When tetragonal PdPtAgGa [#139] ((001) plane strained biaxially by -2%) is calculated with r²SCAN, the lattice parameter a is 4.043 Å, the unit-cell parameter c is 14.79 Å, the ρ is 13.16 g cm⁻³, the avg. NN distance r$_{NN}$ is 2.655 Å, the shortest Pd–neighbor distance in the first coordination shell is 2.619 Å and the distance from Pd to its farthest first-shell neighbor is 3.253 Å.
We ran PBEsol+SOC on tetragonal Y$_{2}$SiS [#123] (constrained to the Y$_{2}$SiSe lattice) and found that its N(E) within ~0.2 eV of E$_{F}$ is 0.206 states/eV per atom and its Fermi velocity averaged over the Fermi surface is 5.374 10⁵ m/s.
We ran vdW-DF on BaMgAsBr [P4/nmm] (+2% biaxial strain in the (110) plane) and found that its wavenumber of the lowest-lying optical phonon at the Brillouin zone centre (negative if imaginary) is 30.27 cm⁻¹.
We ran r²SCAN on tetragonal Nb$_{2}$Pd [#140] ((001) plane strained biaxially by -2.4%) and found that its wavenumber of the lowest-lying optical phonon at the Brillouin zone centre (negative if imaginary) is 80.08 cm⁻¹.
When orthorhombic Cs$_{3}$TaO$_{2}$S$_{2}$ [#44] (at p = 1 GPa) is calculated with PET-OMAD-S (machine-learned potential), the V/N is 30.8 Å³ per atom.
We ran PET-OMAD-S (machine-learned potential) on orthorhombic LaAlO$_{3}$ [#74] (constrained to the YAlO$_{3}$ lattice) (remark: without LO-TO splitting) and found that its top zone-centre optical mode is 840 cm⁻¹.
When tetragonal In$_{6}$ZnGeN$_{8}$ [#111] is calculated with vdW-DF2, the theoretical band gap E$_{g}$ is 0.00 eV.
When orthorhombic LiC$_{2}$N$_{3}$ [#63] is calculated with rVV10, the CBM effective mass is 1.07 m0.
When orthorhombic NaLi$_{2}$Zr$_{3}$Rh$_{3}$Sn$_{3}$ [#44] (at p = 12 GPa) is calculated with HISS, the theoretical band gap E$_{g}$ is 2.01 eV.
When monoclinic ordered Ba$_{0.25}$Ca$_{0.75}$ZnGe [#12] (-2.4% [001] uniaxial strain) is calculated with LDA, the N(E) within ~0.4 eV of E$_{F}$ is 0.278 states/eV per atom.
When tetragonal La$_{2}$ScAg [#99] is calculated with PET-OMat-S (machine-learned potential), the bulk elastic modulus is 34 GPa.
When cubic ErAuCu$_{4}$ [#216] is calculated with PBEsol+SOC, the N(E) within ~0.2 eV of E$_{F}$ is 1.451 states/eV per atom, the maximum local spin moment is 2.433 μB and the maximum magnitude of the site-projected orbital moment is 3.824 μB.
We ran r²SCAN on tetragonal In$_{2}$GaPAs$_{2}$ [#119] and found that its lattice parameter a is 4.162 Å, its unit-cell parameter c is 17.74 Å, its ρ is 5.189 g cm⁻³ and its avg. NN distance r$_{NN}$ is 2.520 Å.
When SnSi6C7 [I-4m2] is calculated with GGA-PBEsol, the bulk elastic modulus is 207 GPa.
When tetragonal ordered Cd$_{0.8}$Zn$_{0.2}$O [#79] is calculated with HSE, the V/N is 12.4 Å³ per atom.
We ran HSE on Ti2AlN [R3m] and found that its theoretical band gap E$_{g}$ is 0.00 eV. Experiment gives Ti2AlN (MAX phase, P63/mmc) a band gap of 0 eV (a metal, no gap).
When orthorhombic CaRhNi [#74] is calculated with PET-OMat-S (machine-learned potential), the wavenumber of the lowest-lying optical phonon at the Brillouin zone centre (negative if imaginary) is 106.1 cm⁻¹.
When PtNi3O6 [R3] is calculated with r²SCAN, the V/N is 9.7 Å³ per atom.
When trigonal AcF$_{2}$I [#164] (-1.6% [1$\bar{1}$00] uniaxial strain) is calculated with rVV10, the V/N is 24.2 Å³ per atom.
When rhombohedral LiCaCl$_{3}$ [#161] is calculated with GGA-PBEsol, the formation enthalpy is -2.22 eV per atom.
When rhombohedral Hf$_{2}$Ti$_{3}$Pt [#166] is calculated with HSE, the stiffness matrix element C33 is 239.2 GPa, the stiffness matrix element C44 is 82.53 GPa, the isotropic Poisson ratio (VRH) is 0.297, the polycrystalline longitudinal sound velocity is 4.734 km/s, the polycrystalline transverse sound velocity is 2.542 km/s and the elastic Debye temperature θ$_{D}$ is 320.5 K.
We ran r²SCAN+rVV10 on tetragonal BaNi$_{2}$Ti$_{2}$O$_{7}$ [#139] (remark: not the ground state) and found that its magnetization M is 0.33 μ_B/atom.
We ran r²SCAN on rhombohedral ordered Cd$_{0.5}$Zn$_{0.5}$Te [#160] and found that its lattice parameter a is 4.470 Å, its unit-cell parameter c is 44.17 Å, its ρ is 5.646 g cm⁻³ and its avg. NN distance r$_{NN}$ is 2.712 Å.
We ran GGA-PBEsol on orthorhombic Mo$_{2}$VSi$_{6}$ [#21] and found that its bulk elastic modulus is 210 GPa.
We ran MACE-MPA-0 (machine-learned potential) on Cs$_{2}$AgBiCl$_{6}$ double perovskite [#225] ((001) plane strained biaxially by -1.6%) and found that its V/N is 32.9 Å³ per atom. Experiment gives unstrained Cs2AgBiCl6 (Fm-3m) a volume of 31.43 Å³/atom (293 K, diffraction).
We ran HSE on tetragonal ordered ZnGe$_{0.5}$Si$_{0.5}$P$_{2}$ [#121] (constrained to the Zn$_{2}$GeSiAs$_{4}$ lattice) and found that its theoretical band gap E$_{g}$ is 0.78 eV.
When β-GaSe [#194] (at p = 2 GPa) is calculated with HSE06+D3(BJ), the theoretical min. direct gap is 1.912 eV. Measurements on GaSe (P63/mmc) at ambient pressure find a smallest direct gap of 1.97 eV (powder, diffuse reflectance).
When tetragonal ordered LaCoGe$_{0.5}$Si$_{0.5}$ [#99] is calculated with MACE-MPA-0 (machine-learned potential), the stiffness matrix element C44 is 22.56 GPa, the isotropic Poisson ratio (VRH) is 0.239, the polycrystalline longitudinal sound velocity is 3.729 km/s, the polycrystalline transverse sound velocity is 2.185 km/s and the elastic Debye temperature θ$_{D}$ is 264.3 K.
When tetragonal ordered In$_{0.4}$Ga$_{0.2}$Al$_{0.4}$N [#119] is calculated with TPSSh, the theoretical min. direct gap is 1.673 eV.
When tetragonal ordered Mg$_{0.5}$Zn$_{0.5}$O [#123] (1/1 superlattice) is calculated with PET-OMat-S (machine-learned potential), the V/N is 9.9 Å³ per atom.
When rhombohedral RaSrSTe [#160] is calculated with DD-PBE0, the theoretical band gap E$_{g}$ is 2.92 eV.
When tetragonal TbMnCoSi$_{2}$ [#119] is calculated with PBEsol+SOC, the N(E) within ~0.4 eV of E$_{F}$ is 1.717 states/eV per atom, the maximum local spin moment is 5.757 μB and the maximum magnitude of the site-projected orbital moment is 1.496 μB.